Simulation summary

Hf3VC2Si2 in P3m1 by HISS => density of electronic states g(E) within roughly 0.2 eV on either side of the Fermi level 0.208 states/eV per atom, spin polarization around the Fermi energy -28.08 %, largest local spin magnetic moment μ_spin 1.377 μ_B
K3H2F in #71 by SG4 => static dielectric constant 7.7
Pd7Ti in #139 by DFT-r2SCAN => density of electronic states g(E) within roughly 0.2 eV on either side of the Fermi level 0.819 states/eV per atom
CsPbBr3 in Cmcm, +3.6% biaxial strain in the (010) plane by DFT-HSE06 => calculated Eg^dir 3.550 eV
AsCrF6 in #148 by TM => magnetic moment 0.38 μB/atom
WCuS4 in #13 by DFT-PBEsol (remark: without LO-TO splitting) => top zone-centre optical mode 416 cm^-1
Au3Pd in #139 by DFT-HSE06 => density of electronic states g(E) within roughly 0.2 eV on either side of the Fermi level 0.253 states/eV per atom, average electron speed at the Fermi level 11.78 10⁵ m/s
WC-type ZrS, (10-10) biaxial strain, ε = -2% by DFT-r2SCAN => V/N 17.5 Å³/atom; vs experimental value: unstrained ZrS (P4/nmm): volume = 19.88 Å³/atom (diffraction)
In2CdPd9 in #164 by WC => density of electronic states g(E) within roughly 0.4 eV on either side of the Fermi level 0.856 states/eV per atom
Bi2InBaLi in #119 by DFT (LDA) => V/N 30.2 Å³/atom
CuRuZrSc in #216, cell parameters taken from ScZrRuIr by DFT-PBEsol => λep 0.437, 300 K electron mean free path 5.232 nm
H2InI2Br3 in #1 by HSE06+D3(BJ) => calculated energy gap 3.48 eV
ordered Mg0.4Zn0.6O in #119 by DD-r2SCANH => calculated energy gap 4.11 eV; vs experimental value: Mg0.4Zn0.6O (alloy, wurtzite, P63mc): optical gap = 4.35 eV (film, 298 K, approximate, excitonic absorption edge, barrier layers, optical transmittance)
Al2In3NAs4 in #160, cell parameters taken from In3Al2NP4 by DFT-r2SCAN => density of electronic states g(E) within roughly 0.2 eV on either side of the Fermi level 0.041 states/eV per atom
NbNa2O3F in #107 by DFT-r2SCAN (remark: without LO-TO splitting) => top zone-centre optical mode 819 cm^-1
BP in #194 by WC => V/N 10.3 Å³/atom; vs experimental value: BP (F-43m): volume = 11.68 Å³/atom (diffraction)